Calculated properties

According to PBE+D3(BJ), Zn₃SeTe₂ (#156) has a hole effective mass mh* harmonically averaged over directions of 0.213 mₑ.

At the PBEsol level, double perovskite Cs2AgInBr6 (Fm-3m) shows an average volume per atom of 33 Å³ per atom.

At the HSE06@PBE level, a two-dimensional crystal of HfSSe (+1.6% equibiaxial in-plane strain) shows an ionization energy of 6.5 eV.

According to PBE, a two-dimensional crystal of SnSe has a mean in-plane stiffness (2D Young's modulus) of 47.65 N/m.

According to PBEsol, WMoO₆ (#123) (pressurized to 15 GPa) (remark: doubtful) has a DOS near EF (about ±0.2 eV) of 0.075 states/eV per atom.

According to PBEsol, Cd2SeTe (P3m1) (-0.8% biaxial strain in the (0001) plane) has an out-of-plane strain ε⊥ for the (0001) orientation of 0.678 %.

At the PBE+U level, K14MnNiO9 (P3) shows a unit cell dimension a of 7.549 Å and a c of 10.72 Å.

At the TPSS level, Co₃Pd (#44) (nonmagnetic calculation) (remark: doubtful: it includes the strain energy of another functional's geometry) shows an energy relative to the ferromagnetically initialized state of 380.3 meV per Co atom.

According to PBEsol, GaAlN₂ (#156) has a calculated density of 4.741 g/cm^3, a mean NN distance of 1.909 Å, a unit cell dimension a of 3.146 Å, a c of 5.096 Å and a mean distance d_avg of the 4 nearest atoms from the N site of 1.922 Å.

At the PBE level, ZrSi2N4 (Pm) (+2% uniaxial strain along [100]) shows a distance from Si to its farthest first-shell neighbor of 1.856 Å and an average lateral strain of -0.436 %.

At the PBE0 level, Cu₂InGaO₄ (#187) (uniaxially strained by +1.5% along [0001], zero transverse strain) shows a calculated minimum direct energy gap of 3.288 eV.

According to PBE, FeAl2F9 (P-3m1) (-1% biaxial strain in the (0001) plane) has a net spin moment of 0.4 μB per atom.

According to SCAN, Li2NCl (P-6m2) has a DOS near EF (about ±0.2 eV) of 0.152 states/eV per atom.

According to r2SCAN+D4, sphalerite-type CdTe has a Hill shear modulus of 13.89 GPa, a Hill Young's modulus EH of 37.54 GPa, a C11 of 53.03 GPa, a C12 of 36.66 GPa and a C44 of 19.80 GPa. When CdTe (F-43m) is measured, the shear modulus is 14 GPa (polycrystal, 298 K), the Young's modulus is 37 GPa (zincblende), the C11 is 53.3 GPa (single crystal, 293 K, ultrasonic), the C12 is 36.5 GPa (zinc blende) and the C44 is 19.9 GPa (cubic, single crystal).

At the HSE06 level, BaMoP₂O₈ (#12) (uniaxial strain ∥ [001]: +2%) shows a maximum site-projected spin moment of 1.711 μB. Measurements on BaMoP2O8 (C2/m) find an ordered moment of 1.42 μB (for Mo, with a calculated covalent form factor, at 1.5 K, by neutron diffraction, on a powder).

According to MACE-MPA-0 (machine-learned potential), Mg₂ZrTiO₆ (#123) has an average volume per atom of 13 Å³ per atom.

According to SevenNet-l3i5 (machine-learned potential), AuAg₃In (#160) (-0.75% (0001) biaxial strain) has an average volume per atom of 19 Å³ per atom.

At the PET-MAD-S 1.6 (machine-learned potential) level, MoP (P-6m2) (at 5 GPa) shows a min. optical phonon freq. at Γ (imag. as negative) of 360.0 cm^-1.

According to PBEsol, Mg₂CdZnO₄ (#12) has an εs of 21.

At the optB88-vdW level, SbTaC2 (P3m1) shows a DOS near EF (about ±0.4 eV) of 0.244 states/eV per atom.

At the PBE level, TaW₂ (#69) (+2.4% (001) biaxial strain) shows a DOS near EF (about ±0.2 eV) of 0.483 states/eV per atom, a mean Fermi velocity ⟨vF⟩ of 7.103 10⁵ m/s, an elastic strain energy of 22.06 meV atom⁻¹ and a ⟨σ∥⟩ (tension positive) of 8.351 GPa.

According to PBEsol, La₂AuCuSe₄ (#28) has a distance from Se to its farthest first-shell neighbor of 2.990 Å.

At the LDA level, Al₂Bi₂Te₃ (#166) shows a DOS near EF (about ±0.2 eV) of 0.251 states/eV per atom.

According to vdW-DF-cx, Mo₂S₃Te (#44) (pressurized to 6 GPa) has a calculated minimum direct energy gap of 0.874 eV.

According to PBEsol, Na2Au2TeSe (P4mm) (at 1 GPa) has an average volume per atom of 22 Å³ per atom.

According to PBE, TiNiGeSi (Pm) (+0.8% biaxial strain in the (001) plane) has an average volume per atom of 15 Å³ per atom.

According to PBE, TiPt₃Si₄ (#6) has a unit cell dimension a of 5.585 Å, a unit cell dimension b of 3.573 Å, a c of 6.219 Å, a calculated density of 9.973 g/cm^3, a mean NN distance of 2.464 Å and a conventional unit cell angle β of 90.12 deg.

According to PBEsol, HfZrMo4N6 (P312) (+0.5% biaxial strain in the (0001) plane) has a DOS near EF (about ±0.4 eV) of 0.315 states/eV per atom, an elastic strain energy of 1.034 meV atom⁻¹ and a ⟨σ∥⟩ (tension positive) of 3.162 GPa.

According to PBE, rokühnite (H₄FeO₂Cl₂) has a maximum site-projected spin moment of 3.568 μB.

At the PET-OMat-S (machine-learned potential) level, IrCo2Pt (C2/m) (-1% biaxial strain in the (001) plane) shows an average volume per atom of 13 Å³ per atom.

According to rev-vdW-DF2, WHfSSe₃ (#156) has an E_f of -0.9 eV/atom.

According to PBE, MgZnO₂ (#156) ((0001) plane strained biaxially by +1.5%, remaining dimensions unchanged) has a min. optical phonon freq. at Γ (imag. as negative) of 133.1 cm^-1 and a ⟨ε∞⟩ of 3.826.